DFT results

We ran DFT (r2SCAN) on FeNi2Ga in P4/mmm (at 2.5 GPa) (remark: doubtful) and found that its mean atomic volume is 12 A^3/atom.
When cubic titanium disulphide is calculated with r2SCANh, the mean atomic volume is 20 A^3/atom. Experimentally, TiS2 (C2/m) has a volume of 39.12 Å³/atom (diffraction).
We ran MGGAC on ZrMoWO8 in Cm (at 12 GPa) and found that its computed electronic band gap is 3.5 eV.
We ran DFT (r2SCAN) on SiNiGe in Pnma and found that its formation energy is -0.1 eV/atom.
We ran rev-vdW-DF2 on ZrSe2 in R-3m and found that its computed electronic band gap is 0.2 eV. Measurements on ZrSe2 (1T, P-3m1) find a band gap of 1.1 eV.
When IrCuZnGa in I-4m2 is calculated with PET-OMat-S (machine-learned potential), the elastic stiffness constant C44 is 66.23 GPa, the Hill-averaged Poisson ratio is 0.354, the longitudinal wave velocity of the polycrystalline aggregate is 4.448 km/s, the polycrystalline transverse sound velocity is 2.114 km/s and the elastic-constant Debye temperature TD is 295.6 K.
We ran DFT-PBEsol on a free-standing 2D crystal of Sb4SSeTe4 (-2% uniaxial strain along the shortest lattice vector) (remark: doubtful) and found that its ionization potential is 4.8 eV.
We ran rev-vdW-DF2 on GaSbSe2Te in P3m1 and found that its computed electronic band gap is 0.0 eV.